First-principles data

MoNbCo₆ [P6̄m2]; PBEsol; atomic volume: 11.3 Å³ per atom
ordered In₀.₂Ga₀.₆Al₀.₂P [R3m], biaxially strained by +0.75% in the (0001) plane; r²SCAN; atomic volume: 21.6 Å³ per atom
Nb3WMo3 [R3m]; r²SCAN; atomic volume: 17.1 Å³ per atom
W₂ZrS₆ [P3m1], biaxially strained by -1.5% in the (0001) plane; GFN1-xTB (tight binding); atomic volume: 17.8 Å³ per atom
In₃P₂As [Pmm2]; r²SCAN; atomic volume: 26.6 Å³ per atom
B2 lithium auride, biaxially strained by +3% in the (111) plane; MACE-MPA-0 (machine-learned potential); atomic volume: 16.1 Å³ per atom
ordered Sc₀.₅Ga₀.₂₅Al₀.₂₅N [R3m]; PET-OMat-S (machine-learned potential); atomic volume: 10.3 Å³ per atom
LiVPO₅ [Aem2]; PBE+U; atomic volume: 11.4 Å³ per atom
MnSiSb₂ [P3m1]; LDA; atomic volume: 25.3 Å³ per atom
ordered NiGe₀.₅Si₀.₅ [Pmn2₁], -1.5% uniaxial strain parallel to [100]; PET-OMat-S (machine-learned potential); atomic volume: 12.8 Å³ per atom
Th2S3-type dititanium trioxide [Pnma]; PBE; atomic volume: 9.2 Å³ per atom [measured: Ti2O3 (R-3c): volume 10.44 Å³/atom (diffraction)]
trigonal elemental selenium, at a pressure of 3 GPa; RPBE+D3; atomic volume: 23.6 Å³ per atom [measured: Se (P3221) at ambient pressure: volume 27.10 Å³/atom (diffraction)]